| compound | symmetry | case | expt. | method | remark | result |
|---|---|---|---|---|---|---|
| Rb$_{2}$Sc$_{2}$F$_{4}$BrCl$_{3}$ | I4mm | - | - | DFT-PBEsol | - | volume 23.3 Å³/atom |
| HfZr$_{2}$MoN$_{4}$ | P-6m2 | - | - | HSEsol | - | volume 11.0 Å³/atom |
| CoNiCuIn | Pmmm | - | - | WC | - | density of states within about 0.4 eV of the Fermi level 1.037 states/eV per atom; spin polarisation near the Fermi level -56.64 %; largest spin moment on one atom 1.173 μB |
| Pt$_{2}$B | P6$_{3}$/mmc | +2.25% biaxial strain in the (0001) plane, other dimensions held | - | r²SCAN+SOC | - | density of states within about 0.2 eV of the Fermi level 0.535 states/eV per atom; energy relative to the unstrained cell 18.62 meV/atom; mean in-plane stress, positive in tension 9.794 GPa |
| BeCdSe$_{2}$ | Cm | at 0.5 GPa | - | DFT-PBEsol | - | lowest optical phonon at the zone centre (negative if imaginary) 37.34 cm⁻¹; mean electronic relative permittivity 7.020; long-wavelength refractive index (mean over directions) 2.650 |
| gallium(III) antimonide (GaSb) | P6$_{3}$mc | on the lattice of InSb | - | DFT-r2SCAN | - | mean distance to the nearest neighbour 2.834 Å; mean distance from the Ga site to its 4 nearest neighbours 2.839 Å |
| iron monosilicide (FeSi) | P6/mmm | - | FeSi (cubic, P213): formation enthalpy = -80.4 kJ/mol | TM | - | formation energy -0.36 eV/atom |
| Ca$_{2}$H$_{2}$O$_{2}$ClBr | P3m1 | - | - | DFT-PBEsol | - | elastic constant C13 27.76 GPa; elastic constant C33 58.74 GPa; elastic constant C44 16.86 GPa; Poisson's ratio (Hill average) 0.303; longitudinal speed of sound in a polycrystal 4.911 km/s; transverse speed of sound in a polycrystal 2.609 km/s |
| PtCuAl$_{2}$ | P-6m2 | - | - | MACE-MPA-0 (machine-learned potential) | - | formation energy -0.44 eV/atom |
| reidite-type hafnium(IV) silicate | - | +2.4% biaxial strain in the (110) plane, other dimensions held | unstrained HfSiO4 (I41/amd): highest zone-centre phonon = 1018 cm⁻¹ (Raman spectroscopy) | DFT-r2SCAN | without LO-TO splitting | highest zone-center phonon 860 cm-1 |
| MgZr$_{2}$Ir$_{3}$ | P4/mmm | - | - | r²SCAN+D3(BJ)-ATM | - | density of states within about 0.2 eV of the Fermi level 0.461 states/eV per atom |
| SrPd | Cmcm | - | - | r²SCAN+D3(BJ) | - | theoretical band gap 0.00 eV |
| Ag4Zn2Si2Se3S5 | P1 | +4.5% uniaxial strain along [100] | - | r²SCAN0 | - | theoretical smallest direct gap 3.430 eV |
| BaMoN2 | P4/nmm | - | - | DFT-PBEsol | - | volume 15.9 Å³/atom |
| CrNiF$_{6}$ | R-3 | - | - | LAK | - | largest spin moment on one atom 2.051 μB |
| Ba$_{2}$CdCu | R3m | - | - | DFT-HSE06 | - | density of states within about 0.2 eV of the Fermi level 0.771 states/eV per atom; mean Fermi velocity 4.219 10⁵ m/s |